Stillinger-Weber (force field) run on CdZn2HgSeTe3 (Cm), +2% (001) biaxial strain, out-of-plane dimension fixed (remark: without LO-TO splitting) finished: top optical phonon = 279 cm-1
SevenNet-0 (machine-learned potential) run on VRuCoSi3 (R3m), +2% (0001) biaxial strain, out-of-plane dimension fixed (remark: without LO-TO splitting) finished: top optical phonon = 297 cm-1
r²SCAN run on orthorhombic gadolinium scandium oxide, -2% [001] uniaxial strain (remark: without LO-TO splitting) finished: top optical phonon = 670 cm-1; vs observed: unstrained GdScO3 (Pnma): highest zone-centre phonon = 669 cm⁻¹ (single crystal, polarized Raman scattering at room temperature)
PET-OMat-S (machine-learned potential) run on In6P3AsSb2 (P3m1), ε = -1.5% along [1-100], all other strain components zero (remark: without LO-TO splitting) finished: top optical phonon = 300 cm-1
r²SCAN run on SrO2 (strontium dioxide) (Cmcm), +2% (001) biaxial strain, out-of-plane dimension fixed (remark: without LO-TO splitting) finished: top optical phonon = 870 cm-1; vs observed: unstrained SrO2 (I4/mmm): highest zone-centre phonon = 865 cm⁻¹ (powder, Raman)
MACE-MPA-0 (machine-learned potential) run on Bi2Sb4O8S (P-1) (remark: without LO-TO splitting) finished: top optical phonon = 663 cm-1
HSE06 run on PbZn3Te4 (R3m) (remark: without LO-TO splitting) finished: top optical phonon = 178 cm-1
PBEsol run on L21 TaCo2Al, -0.75% [110] uniaxial strain (remark: without LO-TO splitting) finished: top optical phonon = 330 cm-1